Simulation summary

When GaBSb2 (space group P-4m2) is calculated with r²SCAN0, the theoretical VBM–CBM gap is 1.04 eV.

When D022 tantalum trialuminide (space group No. 139) (at 8 GPa) is calculated with SCAN, the mean atomic volume is 14.7 Å3/atom. In experiments on TaAl3 (I4/mmm) at ambient pressure, the volume is 15.75 Å³/atom (293 K, diffraction).

We ran PET-OMat-S (machine-learned potential) on B2 nickel monoaluminide (space group No. 221) (remark: without LO-TO splitting) and found that its highest-frequency Γ mode without LO–TO splitting is 293 cm^-1.

When tetragonal Hf3Ge2 (space group No. 127) is calculated with MACE-MPA-0 (machine-learned potential), the mean atomic volume is 18.7 Å3/atom.

When monoclinic ordered Sc0.4In0.2Al0.4N (space group No. 12) (under biaxial strain of +0.5% in the (010) plane) is calculated with PET-OMat-S (machine-learned potential), the E(ε) − E(0) is 0.694 meV per atom and the average in-plane stress (σxx + σyy)/2 (tensile > 0) is 2.106 GPa.

We ran DFT-PBEsol on Zn3S2Se (space group Imm2) (-3% biaxial strain in the (010) plane) (remark: without LO-TO splitting) and found that its highest-frequency Γ mode without LO–TO splitting is 338 cm^-1.

When orthorhombic tantala (space group No. 65) (+1% (001) biaxial strain, out-of-plane dimension fixed) is calculated with DFT-PBEsol, the wavenumber of the lowest-lying optical phonon at the Brillouin zone centre (negative if imaginary) is 28.39 cm^-1, the mean electronic dielectric constant ε∞ is 5.527 and the polarization-averaged long-wavelength refractive index is 2.351. Measurements on unstrained Ta2O5 (phase not stated) find an electronic permittivity of 4.8 and a refractive index of 2.28 (at 400 nm).

When wurtzite SiGe (space group P63mc) (at 4 GPa) is calculated with Tersoff (force field), the mean atomic volume is 20.4 Å3/atom.

When monoclinic In2Al3NP4 (space group No. 8) (under biaxial strain of -1% in the (010) plane) is calculated with DFT-PBEsol, the mean atomic volume is 19.6 Å3/atom.

We ran PBE+D3(BJ) on monoclinic ordered Sn0.5Ge0.5F4 (space group No. 12) (+1% uniaxial deformation along [010]) and found that its a-axis lattice constant is 9.233 Å, its cell parameter along the b axis is 4.048 Å, its lattice parameter c is 7.941 Å, its crystal density is 4.242 g cm⁻³, its mean distance to the closest neighbouring atom is 1.861 Å and its smallest first-neighbour distance of tin is 1.892 Å.

When trigonal Al2Cu (space group No. 164) is calculated with r²SCAN+rVV10, the theoretical VBM–CBM gap is 0.00 eV. In experiments on Al2Cu (Al2Cu type, I4/mcm), the band gap is 0 eV (a metal, no gap).

When monoclinic ordered W0.5Mo0.5O3 (space group No. 6) is calculated with PBE0@PBE, the theoretical lowest direct bandgap is 4.653 eV.

When cubic STO (space group No. 221) (input space group Pmmm, No. 47) is calculated with DFT-r2SCAN (remark: doubtful: it includes the strain energy of another functional's geometry), the E − E(Pm-3m) is 0.01 meV per atom.

We ran PET-OMat-S (machine-learned potential) on rhombohedral Be3MgS3Se (space group No. 160) and found that its formation energy from the elements is -0.98 eV per atom.

When TiSnS4 (space group P3m1) (+1% biaxial strain in the (0001) plane) is calculated with PBE+D3(BJ), the out-of-plane strain normal to (0001) is -0.591 %.

We ran SevenNet-0 (machine-learned potential) on rhombohedral ordered Ga0.8Al0.2Sb0.2As0.8 (space group No. 160) and found that its mean atomic volume is 24.8 Å3/atom.

We ran DFT-PBE on monoclinic ZrPb3C4 (space group No. 6) (at 3 GPa) and found that its density of states N(E) averaged over approximately EF ± 0.2 eV is 0.258 states/eV per atom.

When trigonal TaSi3C4 (space group No. 156) is calculated with SevenNet-0 (machine-learned potential) (remark: without LO-TO splitting), the highest-frequency Γ mode without LO–TO splitting is 822 cm^-1.

We ran MACE-MPA-0 (machine-learned potential) on tetragonal CoNi2Al2 (space group No. 139) (remark: without LO-TO splitting) and found that its highest-frequency Γ mode without LO–TO splitting is 310 cm^-1.

We ran rev-vdW-DF2 on hexagonal boron nitride (under uniaxial strain of +1.5% in the [1-100] direction, other dimensions fixed) and found that its mean distance to the closest neighbouring atom is 1.457 Å, its smallest first-neighbour distance of nitrogen is 1.457 Å and its maximum first-shell N–neighbour separation r_max is 1.467 Å.

When orthorhombic BaSrTiPbO6 (space group No. 25) (under biaxial strain of +1.6% in the (001) plane) is calculated with DFT-r2SCAN, the a-axis lattice constant is 5.831 Å, the cell parameter along the b axis is 5.866 Å, the lattice parameter c is 4.192 Å, the crystal density is 6.670 g cm⁻³, the mean distance to the closest neighbouring atom is 2.122 Å and the smallest first-neighbour distance of barium is 2.868 Å.

When orthorhombic ordered SrZr0.5Ti0.5O3 (space group No. 38) is calculated with DFT-PBEsol (remark: doubtful), the electron effective mass m* is 2.55 m₀.

When Re2SSe3 (space group P3m1) (on the lattice of W2SSe3) is calculated with PBE+D3(BJ), the density of states N(E) averaged over approximately EF ± 0.2 eV is 0.829 states/eV per atom.

When orthorhombic CaPbTi2O6 (space group No. 25) is calculated with DFT-r2SCAN (remark: doubtful), the mh* (harmonic average over directions) is 1.385 m₀.

When rhombohedral Cs2CdS2O6 (space group No. 166) (at 6 GPa) is calculated with DFT (LDA), the mean atomic volume is 15.0 Å3/atom.

When rhombohedral ordered Ta0.25Nb0.75Co2 (space group No. 160) is calculated with DFT-r2SCAN, the theoretical VBM–CBM gap is 0.00 eV.

We ran DFT-PBE on monoclinic PbCd3Se2Te2 (space group No. 6) (under biaxial strain of -1.6% in the (010) plane) and found that its maximum first-shell Te–neighbour separation r_max is 3.127 Å and its out-of-plane strain normal to (010) is 1.600 %.

We ran DFT-r2SCAN on a two-dimensional crystal of ordered InTe0.5Se0.5 and found that its a-axis lattice constant is 4.203 Å, its cell parameter along the b axis is 22.49 Å, its mean distance to the closest neighbouring atom is 2.738 Å, its thickness t measured between outermost atomic centres is 3.894 Å, its smallest first-neighbour distance of tellurium is 2.841 Å and its maximum first-shell Te–neighbour separation r_max is 2.905 Å.

We ran HSE06@PBE on rhombohedral InAlO3 (space group No. 161) and found that its theoretical lowest direct bandgap is 4.032 eV.

When orthorhombic tungsten tetraboride (space group No. 71) (under biaxial strain of -1.5% in the (001) plane) is calculated with MACE-MPA-0 (machine-learned potential), the wavenumber of the lowest-lying optical phonon at the Brillouin zone centre (negative if imaginary) is 246.9 cm^-1.

We ran SevenNet-l3i5 (machine-learned potential) on tetragonal TlNb4O5F (space group No. 123) and found that its G_Hill is 60.34 GPa, its Young's modulus (Voigt–Reuss–Hill average) is 154.6 GPa, its elastic constant C11 is 351.9 GPa, its elastic constant C12 is 76.00 GPa, its elastic constant C13 is 38.13 GPa and its elastic constant C33 is 150.4 GPa.

When orthorhombic platinum silicide is calculated with DFT-r2SCAN, the a-axis lattice constant is 5.620 Å, the cell parameter along the b axis is 3.614 Å, the lattice parameter c is 5.946 Å, the crystal density is 12.27 g cm⁻³, the mean distance to the closest neighbouring atom is 2.418 Å and the minimum Pt–neighbor distance d_min is 2.418 Å. When PtSi (Pnma) is measured, a = 5.93 Å (oP8, on the paper's own axes) and the density is 12.4 g/cm³ (orthorhombic, 298 K).